DFT results

DFT-PBEsol predicts that the magnesium cadmium zinc oxide Mg2CdZn2O5 (No. 160) (uniaxial [0001] strain of +1.5%) has a volume per atom of 13 Å³ per atom.
DFT-PBE gives the indium gallium aluminum arsenide InGaAl3As5 (No. 160) (+1.5% equibiaxial strain in (0001)) a volume per atom of 25 Å³ per atom.
RPBE predicts that chalcopyrite copper aluminum disulfide has a volume per atom of 19 Å³ per atom. Experimentally, it has a volume of 18.57 Å³/atom (diffraction).
PET-OMat-S (machine-learned potential) predicts that NiTeSe (No. 156) (uniaxial [0001] strain of +2%) has a volume per atom of 21 Å³ per atom.
DFT-PBEsol predicts that the lithium barium gallium phosphide LiBaGaP2 (No. 119) (uniaxial [001] strain of +2%) has a volume per atom of 21 Å³ per atom.
DFT-PBE gives RuCo7 (Amm2) (+2% uniaxial strain along [010]) a volume per atom of 11 Å³ per atom.
PET-OMat-S (machine-learned potential) predicts that the cadmium zinc tungsten oxide CdZnW2O8 (No. 3) (-3% equibiaxial strain in (010)) has a volume per atom of 12 Å³ per atom.
DFT-r2SCAN gives the yttrium scandium gallium nitride YSc2Ga2N5 (No. 44) a volume per atom of 11 Å³ per atom.
MACE-MPA-0 (machine-learned potential) predicts that Pt3GeSi (No. 63) (-3% equibiaxial strain in (001)) has a volume per atom of 15 Å³ per atom.
DFT-r2SCAN predicts that Cu2SnBi (P-6m2) has a volume per atom of 20 Å³ per atom.
GFN1-xTB (tight binding) gives the hafnium titanium nitride HfTi5N6 (No. 10) (-2.4% equibiaxial strain in (001)) a volume per atom of 9 Å³ per atom.
PET-MAD-S 1.6 (machine-learned potential) predicts that the tantalum zirconium titanium silicide TaZrTi2Si8 (No. 38) has a volume per atom of 15 Å³ per atom.
MACE-MPA-0 (machine-learned potential) predicts that CrTi6C4Al (P-6m2) (+1% biaxial strain in the (0001) plane) has a volume per atom of 13 Å³ per atom.
rev-vdW-DF2 gives BaPbSn2O6 (Amm2) a volume per atom of 14 Å³ per atom.
DFT-PBEsol predicts that ordered Cd0.8Hg0.2Te (No. 44) has a volume per atom of 34 Å³ per atom.
PBE+D3(BJ) gives Bi2SeTe2 (No. 8) a volume per atom of 31 Å³ per atom.
DFT-PBE predicts that ordered Hf0.75Zr0.25O2 (No. 115) has a volume per atom of 11 Å³ per atom.
DFT-PBE gives the Ru-Cu-Al compound RuCuAl4 (No. 97) (uniaxial [110] strain of +1%) a volume per atom of 16 Å³ per atom.
DFT-PBEsol gives the barium calcium tin oxide BaCaSn2O6 (No. 123) a volume per atom of 14 Å³ per atom.
GFN1-xTB (tight binding) predicts that PbGe5C2 (No. 156) (under 16 GPa pressure) has a volume per atom of 16 Å³ per atom.
EAM (force field) predicts that the Mg-Au-Cu compound Mg2AuCu3 (No. 166) (+1.5% equibiaxial strain in (0001)) has a volume per atom of 16 Å³ per atom.
PET-MAD-S 1.6 (machine-learned potential) predicts that ordered Ta0.5Nb0.5C (No. 8) (uniaxial [100] strain of -4.5%) has a volume per atom of 11 Å³ per atom.
PBE+D3(BJ) predicts that HgPBr (No. 8) (-1.5% equibiaxial strain in (001)) has a volume per atom of 28 Å³ per atom.
PET-OMat-S (machine-learned potential) gives the titanium molybdenum nitride TiMoN2 (No. 187) (under 6 GPa pressure) a volume per atom of 10 Å³ per atom.